{"formula": "Cs2SnF6 (cesium hexafluorostannate(IV))", "sg": "P-3m1", "xc": "r2SCAN meta-GGA", "frequency-pressure slope of the highest phonon mode [cm-1/GPa]": 5.8, "Grueneisen coefficient of the highest-lying vibrational mode": 0.26, "minimum mode Grüneisen parameter for frequencies at or above 50 cm-1": -0.26, "elastic bulk modulus [GPa]": 25}
{"formula": "Ge2Te3", "sg": "P-31m", "xc": "r2SCAN+rVV10", "frequency-pressure slope of the highest phonon mode [cm-1/GPa]": 5.9, "Grueneisen coefficient of the highest-lying vibrational mode": 0.59, "minimum mode Grüneisen parameter for frequencies at or above 50 cm-1": -0.3, "elastic bulk modulus [GPa]": 27}
{"formula": "Gd3AlO6", "sg": "Cmc21", "xc": "r2SCAN meta-GGA", "frequency-pressure slope of the highest phonon mode [cm-1/GPa]": 5.1, "Grueneisen coefficient of the highest-lying vibrational mode": 0.99, "minimum mode Grüneisen parameter for frequencies at or above 50 cm-1": 0.6, "elastic bulk modulus [GPa]": 146}
{"formula": "BaGe (barium monogermanide)", "sg": "Cmcm", "xc": "r2SCAN meta-GGA", "frequency-pressure slope of the highest phonon mode [cm-1/GPa]": 10.1, "Grueneisen coefficient of the highest-lying vibrational mode": 1.72, "minimum mode Grüneisen parameter for frequencies at or above 50 cm-1": 0.6, "elastic bulk modulus [GPa]": 32}
{"formula": "Hf5Te4 (hafnium telluride)", "sg": "I4/m", "xc": "r2SCAN meta-GGA", "frequency-pressure slope of the highest phonon mode [cm-1/GPa]": 3.3, "Grueneisen coefficient of the highest-lying vibrational mode": 1.54, "minimum mode Grüneisen parameter for frequencies at or above 50 cm-1": 0.4, "elastic bulk modulus [GPa]": 83}
{"formula": "GeAs4S8", "sg": "F-43m", "xc": "r2SCAN+rVV10", "frequency-pressure slope of the highest phonon mode [cm-1/GPa]": 7.2, "Grueneisen coefficient of the highest-lying vibrational mode": 0.89, "minimum mode Grüneisen parameter for frequencies at or above 50 cm-1": 0.14, "elastic bulk modulus [GPa]": 46}
{"formula": "Y2VO5 (yttrium vanadium oxide)", "sg": "C2/c", "xc": "r2SCAN+U", "frequency-pressure slope of the highest phonon mode [cm-1/GPa]": 5.4, "Grueneisen coefficient of the highest-lying vibrational mode": 0.62, "elastic bulk modulus [GPa]": 93}
{"formula": "LaSn2 intermetallic", "sg": "Cmmm", "xc": "r2SCAN meta-GGA", "frequency-pressure slope of the highest phonon mode [cm-1/GPa]": 0.9, "Grueneisen coefficient of the highest-lying vibrational mode": 0.20, "minimum mode Grüneisen parameter for frequencies at or above 50 cm-1": 0.2, "elastic bulk modulus [GPa]": 44}
{"formula": "SmPd2Ge2 (samarium palladium germanide)", "sg": "I4/mmm", "xc": "r2SCAN meta-GGA", "frequency-pressure slope of the highest phonon mode [cm-1/GPa]": 4.9, "Grueneisen coefficient of the highest-lying vibrational mode": 2.36, "minimum mode Grüneisen parameter for frequencies at or above 50 cm-1": 1.85, "elastic bulk modulus [GPa]": 120}
{"formula": "Ti3SnO8", "sg": "P2", "xc": "r2SCAN meta-GGA", "frequency-pressure slope of the highest phonon mode [cm-1/GPa]": 4.3, "Grueneisen coefficient of the highest-lying vibrational mode": 1.16, "minimum mode Grüneisen parameter for frequencies at or above 50 cm-1": -0.22, "elastic bulk modulus [GPa]": 217}
{"formula": "Sr3CdIrO6 (strontium cadmium iridium oxide)", "sg": "R-3c", "xc": "r2SCAN meta-GGA", "frequency-pressure slope of the highest phonon mode [cm-1/GPa]": 4.8, "Grueneisen coefficient of the highest-lying vibrational mode": 0.92, "minimum mode Grüneisen parameter for frequencies at or above 50 cm-1": 0.67, "elastic bulk modulus [GPa]": 115}
{"formula": "HoCoSi2", "sg": "Cmcm", "xc": "r2SCAN meta-GGA", "frequency-pressure slope of the highest phonon mode [cm-1/GPa]": 6.0, "Grueneisen coefficient of the highest-lying vibrational mode": 1.86, "minimum mode Grüneisen parameter for frequencies at or above 50 cm-1": 0.7, "elastic bulk modulus [GPa]": 135}
{"formula": "BaTe3 (barium tritelluride)", "sg": "P-42_1m", "xc": "r2SCAN+rVV10", "frequency-pressure slope of the highest phonon mode [cm-1/GPa]": -0.2, "Grueneisen coefficient of the highest-lying vibrational mode": 0.00, "minimum mode Grüneisen parameter for frequencies at or above 50 cm-1": -0.5, "elastic bulk modulus [GPa]": 29}
{"formula": "α-pentatantalum trisilicide", "sg": "I4/mcm", "xc": "r2SCAN meta-GGA", "frequency-pressure slope of the highest phonon mode [cm-1/GPa]": 2.7, "Grueneisen coefficient of the highest-lying vibrational mode": 1.45, "minimum mode Grüneisen parameter for frequencies at or above 50 cm-1": 1.1, "elastic bulk modulus [GPa]": 223}
{"formula": "FeAl(BO3)2", "sg": "R-3", "xc": "r2SCAN+U", "frequency-pressure slope of the highest phonon mode [cm-1/GPa]": 4.0, "Grueneisen coefficient of the highest-lying vibrational mode": 0.66, "minimum mode Grüneisen parameter for frequencies at or above 50 cm-1": -0.15, "elastic bulk modulus [GPa]": 205}
{"formula": "ilmenite-type calcium metastannate", "xc": "r2SCAN meta-GGA", "frequency-pressure slope of the highest phonon mode [cm-1/GPa]": 5.3, "Grueneisen coefficient of the highest-lying vibrational mode": 1.15, "minimum mode Grüneisen parameter for frequencies at or above 50 cm-1": 0.6, "elastic bulk modulus [GPa]": 134, "experiment": "CaSnO3 (Pnma): bulk modulus = 166 GPa (powder, ultrasonic interferometry)"}
{"formula": "MgCdTe2 (magnesium cadmium telluride)", "sg": "P-4m2", "xc": "r2SCAN+rVV10", "frequency-pressure slope of the highest phonon mode [cm-1/GPa]": 8.0, "Grueneisen coefficient of the highest-lying vibrational mode": 1.25, "minimum mode Grüneisen parameter for frequencies at or above 50 cm-1": 1.25, "elastic bulk modulus [GPa]": 40}
{"formula": "BaHfF6 (barium hexafluorohafnate)", "sg": "Cmme", "xc": "r2SCAN meta-GGA", "frequency-pressure slope of the highest phonon mode [cm-1/GPa]": 5.0, "Grueneisen coefficient of the highest-lying vibrational mode": 0.57, "elastic bulk modulus [GPa]": 63}
{"formula": "Heusler LuPd2In", "sg": "Fm-3m", "xc": "r2SCAN meta-GGA", "frequency-pressure slope of the highest phonon mode [cm-1/GPa]": 2.9, "Grueneisen coefficient of the highest-lying vibrational mode": 2.60, "minimum mode Grüneisen parameter for frequencies at or above 50 cm-1": 2.0, "elastic bulk modulus [GPa]": 123}
{"formula": "BaSr2F6", "sg": "I4/mmm", "xc": "r2SCAN meta-GGA", "frequency-pressure slope of the highest phonon mode [cm-1/GPa]": 6.2, "Grueneisen coefficient of the highest-lying vibrational mode": 1.21, "minimum mode Grüneisen parameter for frequencies at or above 50 cm-1": 0.9, "elastic bulk modulus [GPa]": 69}
{"formula": "pyrochlore Lu2Ru2O7", "xc": "r2SCAN meta-GGA", "frequency-pressure slope of the highest phonon mode [cm-1/GPa]": 4.8, "Grueneisen coefficient of the highest-lying vibrational mode": 1.43, "minimum mode Grüneisen parameter for frequencies at or above 50 cm-1": 0.45, "elastic bulk modulus [GPa]": 216}
{"formula": "Sn3Te4 (tin telluride)", "sg": "R-3m", "xc": "r2SCAN+rVV10", "frequency-pressure slope of the highest phonon mode [cm-1/GPa]": 2.7, "Grueneisen coefficient of the highest-lying vibrational mode": 0.50, "minimum mode Grüneisen parameter for frequencies at or above 50 cm-1": 0.4, "elastic bulk modulus [GPa]": 33}
{"formula": "DyMgSn intermetallic", "sg": "I4/mmm", "xc": "r2SCAN meta-GGA", "frequency-pressure slope of the highest phonon mode [cm-1/GPa]": 6.3, "Grueneisen coefficient of the highest-lying vibrational mode": 1.53, "minimum mode Grüneisen parameter for frequencies at or above 50 cm-1": 0.9, "elastic bulk modulus [GPa]": 62}
{"formula": "Sc8N5", "sg": "R-3m", "xc": "r2SCAN meta-GGA", "frequency-pressure slope of the highest phonon mode [cm-1/GPa]": 4.6, "Grueneisen coefficient of the highest-lying vibrational mode": 0.97, "minimum mode Grüneisen parameter for frequencies at or above 50 cm-1": 0.95, "elastic bulk modulus [GPa]": 122}
{"formula": "Mn3Ga2O8 (manganese gallium oxide)", "sg": "C2/m", "xc": "r2SCAN+U", "frequency-pressure slope of the highest phonon mode [cm-1/GPa]": 5.0, "Grueneisen coefficient of the highest-lying vibrational mode": 0.74, "minimum mode Grüneisen parameter for frequencies at or above 50 cm-1": -0.22, "elastic bulk modulus [GPa]": 114}
{"formula": "Ba3Ta2O7 (barium tantalum oxide)", "sg": "I4/mmm", "xc": "r2SCAN meta-GGA", "frequency-pressure slope of the highest phonon mode [cm-1/GPa]": 8.2, "Grueneisen coefficient of the highest-lying vibrational mode": 2.17, "minimum mode Grüneisen parameter for frequencies at or above 50 cm-1": 0.03, "elastic bulk modulus [GPa]": 147}
{"formula": "FeCo6Ga5 intermetallic", "sg": "Cmmm", "xc": "r2SCAN meta-GGA", "frequency-pressure slope of the highest phonon mode [cm-1/GPa]": 3.3, "Grueneisen coefficient of the highest-lying vibrational mode": 2.12, "minimum mode Grüneisen parameter for frequencies at or above 50 cm-1": 1.4, "elastic bulk modulus [GPa]": 181}
{"formula": "Mn2(PO4)F (manganese(II) phosphate fluoride)", "sg": "C2/c", "xc": "r2SCAN+U", "frequency-pressure slope of the highest phonon mode [cm-1/GPa]": 6.2, "Grueneisen coefficient of the highest-lying vibrational mode": 0.61, "minimum mode Grüneisen parameter for frequencies at or above 50 cm-1": -1.8, "elastic bulk modulus [GPa]": 111}
{"formula": "cubic BaPtAs", "xc": "r2SCAN+rVV10", "frequency-pressure slope of the highest phonon mode [cm-1/GPa]": 6.0, "Grueneisen coefficient of the highest-lying vibrational mode": 2.05, "minimum mode Grüneisen parameter for frequencies at or above 50 cm-1": 0.1, "elastic bulk modulus [GPa]": 81}
{"formula": "AgCd2GaSe4 (silver cadmium gallium selenide)", "sg": "I-42m", "xc": "r2SCAN+rVV10", "frequency-pressure slope of the highest phonon mode [cm-1/GPa]": 6.7, "Grueneisen coefficient of the highest-lying vibrational mode": 1.58, "minimum mode Grüneisen parameter for frequencies at or above 50 cm-1": -0.6, "elastic bulk modulus [GPa]": 57}
{"formula": "BaCu2Ga intermetallic", "sg": "R-3m", "xc": "r2SCAN meta-GGA", "frequency-pressure slope of the highest phonon mode [cm-1/GPa]": 6.1, "Grueneisen coefficient of the highest-lying vibrational mode": 1.54, "minimum mode Grüneisen parameter for frequencies at or above 50 cm-1": 1.0, "elastic bulk modulus [GPa]": 54}
{"formula": "α-manganese monoarsenide", "xc": "r2SCAN meta-GGA", "frequency-pressure slope of the highest phonon mode [cm-1/GPa]": 4.2, "Grueneisen coefficient of the highest-lying vibrational mode": 1.15, "minimum mode Grüneisen parameter for frequencies at or above 50 cm-1": 1.0, "elastic bulk modulus [GPa]": 74, "experiment": "bulk modulus = 28.8 GPa (single crystal, Reuss value from compliances measured by Dörfler and Bärner)"}